tetragonal Cd₅S₂Se₂Te (space group I4̄m2, No. 119) / HSEsol / calculated VBM–CBM gap: 1.24 eV
B4 MgO, (112̄0) slab, thickness t = 9.9 Å / rigid-ion Morse (force field) / surface energy per unit area: 1.28 J/m² [expt.: MgO (Fm-3m): mean surface energy 1 J/m² (298 K, in vacuum)]
NbS2, sheet / r2SCAN (remark: doubtful) / DOS near EF (about ±0.4 eV): 0.669 states/eV per atom
hexagonal MoHfN₂ (space group P6̄m2, No. 187) / PBE / V/N: 11.0 Å3/atom
WZ GaAs / PET-OMAD-S (machine-learned potential) / V/N: 22.7 Å3/atom [expt.: GaAs (F-43m): volume 22.59 Å³/atom (diffraction)]
GeSiO4 (space group Cmmm), (010) surface, 6.1 Å film / PBE0@PBE / E_vac − E_VBM: 9.72 eV
monoclinic NbYO₄ (space group P2/c, No. 13) / PBEsol / lowest optical phonon frequency at Γ (imaginary shown as negative): 143.4 1/cm
rock salt YN (space group Fm3̄m, No. 225), (110) slab, thickness t = 10.4 Å / vdW-DF-C09 (remark: doubtful: it includes the strain energy of another functional's geometry) / surface energy per unit area: 2.58 J/m²
ZrTiO4 (space group P2/c), (001) surface, 12.7 Å film / HSE06 / electron affinity χ: 3.22 eV
CdZrCSe (space group P3m1) / r2SCAN (remark: doubtful: it includes the strain energy of another functional's geometry) / formation energy: -0.09 eV/atom
monoclinic AlScO₃ (space group C2/m, No. 12) / PBEsol (remark: doubtful: it includes the strain energy of another functional's geometry) / formation energy: -3.30 eV/atom
Sc2TiSiO7 (space group Cm) / r2SCAN / lowest optical phonon frequency at Γ (imaginary shown as negative): 148.3 1/cm
zinc blende ZnS, (110) slab, thickness t = 3.8 Å / HSE06 / calculated VBM–CBM gap: 3.99 eV [expt.: bulk ZnS (β, F-43m): band gap 3.54 eV (300 K)]
rock salt LaSb, (001) slab, thickness t = 16.4 Å / PBEsol (remark: doubtful) / DOS near EF (about ±0.2 eV): 0.124 states/eV per atom
stishovite (SiO₂) (space group P4₂/mnm, No. 136), (001) slab, thickness t = 12.1 Å / LDA / E_vac − E_VBM: 6.92 eV [expt.: SiO2 (amorphous): ionisation energy 9.4 eV]
tetragonal Ga₄Cu₃Ba (space group P4/mmm, No. 123) / PBEsol / DOS near EF (about ±0.4 eV): 0.431 states/eV per atom